Computed values

Within HSE06+D3, PNS2Cl6 (space group Immm) is found to have a computed E_g^dir of 2.895 eV and a direction-averaged hole mass m_h (harmonic mean) of 1.647 m₀. Within TPSS, ZrO2 (space group Pbca) is found to have a computed E_g^dir of 3.949 eV. In the lab, ZrO2 (monoclinic, P21/c) shows a smallest direct gap of 5.3 eV (electron energy loss spectroscopy). Within M11, C8H10N2Se6 (space group P1) (remark: doubtful) is found to have a computed E_g^dir of 3.984 eV. Within vdW-DF3-opt2, Cs2PbBr4 (space group C2/m) is found to have a computed E_g^dir of 2.935 eV. CdHgS2 (space group Pna21) (+0.75% biaxial strain in the (001) plane) was studied in DD-r2SCANH+SOC, where its computed E_g^dir equals 1.518 eV. Bi2S2Se (space group R-3m) was studied in vdW-DF3-opt2, where its computed E_g^dir equals 0.557 eV. thiourea (CH4N2S) (space group P4/nmm) was studied in GLLB-SC, where its computed E_g^dir equals 6.537 eV. Within MGGAC, C5H8Cl8V2O5 (space group P21/c) is found to have a computed E_g^dir of 1.366 eV. Mg2GeTe4 (space group I-42m) (on the lattice of Mg2SiTe4) was studied in HSE06, where its computed E_g^dir equals 2.235 eV, its polycrystalline shear modulus in the Voigt-Reuss-Hill approximation equals 9.63 GPa, its VRH Young's modulus equals 25.52 GPa, its elastic tensor component C11 equals 37.63 GPa, its elastic tensor component C12 equals 14.13 GPa and its elastic tensor component C13 equals 22.14 GPa. C3H5AuClN (space group P2_1/m) was studied in r2SCAN+D3(BJ), where its computed E_g^dir equals 3.932 eV. Within B3PW91, LaBi3Mo4N12 (space group C2) is found to have a computed E_g^dir of 2.295 eV. C4S6 (space group P21/c) (-3% biaxial strain in the (010) plane, other dimensions held) was studied in mTASK, where its computed E_g^dir equals 2.452 eV. RbNa5As2 (space group Immm) (+1% biaxial strain in the (010) plane) was studied in PBE0, where its computed E_g^dir equals 0.920 eV. C3H6N8 (space group P-1) was studied in HSE06+D3(BJ), where its computed E_g^dir equals 5.293 eV. ScGa2AlN4 (space group Pmm2) was studied in HSE06, where its computed E_g^dir equals 4.002 eV and its median optical transition energy E_med equals 8.404 eV. Within vdW-DF-C09, cesium hydride (CsH) (space group Pm-3m) (+1% biaxial strain in the (111) plane) is found to have a computed E_g^dir of 2.716 eV. As measured, CsH (Fm-3m) has a band gap of 4.4 eV (at zero pressure).